compound  symmetry  theory  volume [Å³/atom]  experiment
Bi₁₂GeO₂₀  I23  HSE06  16  volume 15.82 Å³/atom (diffraction)
Ni₅Sn  C2/m  r²SCAN  12  -
CaZn₂  P6₃/mmc  r²SCAN  19  -
Y5Ni2  C2/c  r²SCAN  26  -
GeTe₂  Fdd2  r²SCAN+rVV10  36  -
ScB12  Fm-3m  PBEsol  8  volume 7.80 Å³/atom (diffraction)
Mg3Ir4Sn  Im-3m  r²SCAN  15  -
NiGe  P2₁3  r²SCAN  13  NiGe (Pnma): volume 13.40 Å³/atom (diffraction)